Simulation summary

Compound	Symmetry	Theory	Energy of formation [eV/atom]	measured
HfSiS<sub>4</sub>	I4<sub>1</sub>/amd, No. 141	GGA-PBEsol	-1.06	-
A15 Nb<sub>3</sub>Sn	Pm-3n, No. 223	r2SCAN meta-GGA	-0.22	NbSn0.3333 (alloy, Pm-3n): formation enthalpy = -21.59 kJ/mol (298 K, Knudsen effusion mass spectrometry at high temperature)